Calculated properties

1. ordered InP$_{0.5}$Sb$_{0.5}$ (No. 160), P = 1 GPa: DFT (PBE) a-axis lattice constant 4.416 Å, lattice parameter c 21.76 Å, density ρ 5.182 g cm⁻³, mean NN distance 2.641 Å, average of the 4 shortest interatomic distances from the Sb site 2.794 Å
2. B2PN (P-4m2), at 2 GPa: DFT (PBE) a-axis lattice constant 2.897 Å, lattice parameter c 4.144 Å, density ρ 3.179 g cm⁻³, mean NN distance 1.735 Å, average of the 4 shortest interatomic distances from the B site 1.787 Å
3. Pb (No. 225): DFT (PBE) a-axis lattice constant 5.050 Å, density ρ 10.69 g cm⁻³, mean NN distance 3.571 Å, min. NN distance for Pb 3.571 Å; vs measured: a = 4.95 Å (polycrystal, 298 K, X-ray powder diffraction), density = 11.3 g/cm³ (cubic close-packed)
4. CaTaNb$_{2}$O$_{6}$ (No. 38): DFT (PBEsol) a-axis lattice constant 2.890 Å, b-axis lattice constant 11.69 Å, lattice parameter c 7.324 Å, density ρ 6.751 g cm⁻³, mean NN distance 2.020 Å, d$_{min}$(Nb–first shell) 1.934 Å
5. Zn$_{6}$S$_{2}$Se$_{3}$Te (No. 156): r2SCAN meta-GGA a-axis lattice constant 3.994 Å, lattice parameter c 19.61 Å, density ρ 5.031 g cm⁻³, mean NN distance 2.410 Å
6. Pt$_{2}$PdNiGe$_{4}$ (No. 6), -3% [001] uniaxial strain: DFT (PBEsol) a-axis lattice constant 5.661 Å, b-axis lattice constant 3.669 Å, lattice parameter c 5.868 Å, density ρ 11.52 g cm⁻³, mean NN distance 2.440 Å, d$_{min}$(Ge–first shell) 2.401 Å
7. ordered Hf$_{0.25}$Zr$_{0.75}$O$_{2}$ (No. 115), -3% [110] uniaxial strain: DFT (PBEsol) a-axis lattice constant 3.541 Å, lattice parameter c 10.41 Å, density ρ 7.389 g cm⁻³, mean NN distance 2.059 Å, d$_{min}$(O–first shell) 2.055 Å, maximum distance from O to its first-shell neighbors 2.061 Å
8. Ba$_{2}$TiVO$_{6}$ (No. 123), +1% [001] uniaxial strain: r2SCAN meta-GGA a-axis lattice constant 3.948 Å, lattice parameter c 8.050 Å, density ρ 6.214 g cm⁻³, mean NN distance 2.141 Å, d$_{min}$(V–first shell) 1.974 Å, maximum distance from V to its first-shell neighbors 1.993 Å
9. Zr$_{2}$Ge$_{2}$SO (No. 99): DFT (PBE) a-axis lattice constant 3.493 Å, lattice parameter c 8.048 Å, density ρ 6.354 g cm⁻³, mean NN distance 2.540 Å
10. PtCu$_{4}$Al$_{2}$ (No. 160), -1.6% [0001] uniaxial strain: DFT (PBEsol) a-axis lattice constant 2.717 Å, lattice parameter c 42.95 Å, density ρ 9.130 g cm⁻³, mean NN distance 2.516 Å, d$_{min}$(Pt–first shell) 2.622 Å, maximum distance from Pt to its first-shell neighbors 2.717 Å
11. CaCdAsI (No. 25), +3% [001] uniaxial strain: DFT (PBEsol) a-axis lattice constant 4.566 Å, b-axis lattice constant 4.784 Å, lattice parameter c 6.861 Å, density ρ 3.927 g cm⁻³, mean NN distance 2.746 Å, d$_{min}$(Cd–first shell) 2.538 Å
12. MgCd$_{2}$Te$_{3}$ (No. 156), +1.2% [11$\bar{2}$0] uniaxial strain: DFT (PBEsol) a-axis lattice constant 4.579 Å, lattice parameter c 22.32 Å, density ρ 5.135 g cm⁻³, mean NN distance 2.801 Å, d$_{min}$(Mg–first shell) 2.790 Å, maximum distance from Mg to its first-shell neighbors 2.796 Å
13. tetragonal ZrO$_{2}$, +1.5% [110] uniaxial strain: DFT (PBEsol) a-axis lattice constant 3.605 Å, lattice parameter c 5.168 Å, density ρ 6.093 g cm⁻³, mean NN distance 2.079 Å, d$_{min}$(Zr–first shell) 2.079 Å, maximum distance from Zr to its first-shell neighbors 2.079 Å; vs measured: unstrained ZrO2 (P42/nmc): a = 3.596, c = 5.177 Å (diffraction); unstrained ZrO2 (tetragonal, P42/nmc): density = 6045 kg/m³
14. AgCu$_{3}$Mn$_{2}$F$_{12}$ (No. 65): PBE+U a-axis lattice constant 6.808 Å, b-axis lattice constant 6.848 Å, lattice parameter c 9.950 Å
15. ordered Sn$_{0.5}$Ge$_{0.5}$Te (No. 123): DFT (PBEsol) a-axis lattice constant 4.309 Å, lattice parameter c 6.098 Å, density ρ 6.548 g cm⁻³, mean NN distance 3.047 Å
16. PbHgSeTe (No. 160): DFT (PBEsol) a-axis lattice constant 4.304 Å, lattice parameter c 20.66 Å, density ρ 9.231 g cm⁻³, mean NN distance 2.963 Å
17. SnGeTi2O8 (Pmmm), +0.8% uniaxial strain along [001]: DFT (PBEsol) a-axis lattice constant 2.975 Å, b-axis lattice constant 6.532 Å, lattice parameter c 6.588 Å, density ρ 5.384 g cm⁻³, mean NN distance 1.946 Å, d$_{min}$(Ge–first shell) 1.914 Å
18. LuSi$_{2}$ (No. 191): DFT (PBE) a-axis lattice constant 4.096 Å, lattice parameter c 3.784 Å, density ρ 6.980 g cm⁻³, mean NN distance 2.586 Å, d$_{min}$(Lu–first shell) 3.029 Å, maximum distance from Lu to its first-shell neighbors 3.029 Å; vs measured: a = 3.75, c = 4.05 Å (diffraction); LuSi2 (phase not stated): density = 7.8 g/cm³ (X-ray)
19. MgCd$_{5}$S$_{3}$Se$_{3}$ (No. 156), -1% isotropic strain within the (0001) plane: DFT (PBE) a-axis lattice constant 4.227 Å, lattice parameter c 21.02 Å, density ρ 4.693 g cm⁻³, mean NN distance 2.566 Å, d$_{min}$(S–first shell) 2.463 Å, maximum distance from S to its first-shell neighbors 2.580 Å
20. In3GaSe2S2 (R3m), +2% biaxial strain in the (0001) plane: PBE+D3(BJ) a-axis lattice constant 3.959 Å, lattice parameter c 47.84 Å, density ρ 4.882 g cm⁻³, mean NN distance 2.574 Å, d$_{min}$(Ga–first shell) 2.464 Å, maximum distance from Ga to its first-shell neighbors 2.631 Å
21. FeNiO$_{2}$ (No. 12), +2% isotropic strain within the (100) plane: DFT (PBE) a-axis lattice constant 5.248 Å, density ρ 6.252 g cm⁻³, maximum distance from O to its first-shell neighbors 2.162 Å, ε$_{⊥}$ (normal to the (100) plane) -2.483 %
22. ordered Hf$_{0.5}$Ti$_{0.5}$Si$_{2}$ (No. 38), -1% isotropic strain within the (010) plane: DFT (PBE) a-axis lattice constant 3.582 Å, b-axis lattice constant 3.638 Å, lattice parameter c 13.98 Å, density ρ 6.174 g cm⁻³, mean NN distance 2.531 Å, d$_{min}$(Si–first shell) 2.401 Å
23. WMoSe$_{3}$Te (No. 156), -1.5% [11$\bar{2}$0] uniaxial strain: rev-vdW-DF2 a-axis lattice constant 3.355 Å, lattice parameter c 13.33 Å, density ρ 8.307 g cm⁻³, mean NN distance 2.571 Å, d$_{min}$(Te–first shell) 2.714 Å, maximum distance from Te to its first-shell neighbors 2.725 Å
24. titanite-type MnSi$_{2}$O$_{5}$: PBE+U a-axis lattice constant 6.480 Å, b-axis lattice constant 8.226 Å, lattice parameter c 6.677 Å, β (conventional cell) 115.0 degrees; vs measured: a = 6.332, b = 8.161, c = 6.583 Å (single crystal, 293 K, single-crystal X-ray diffraction, on the paper's own axes)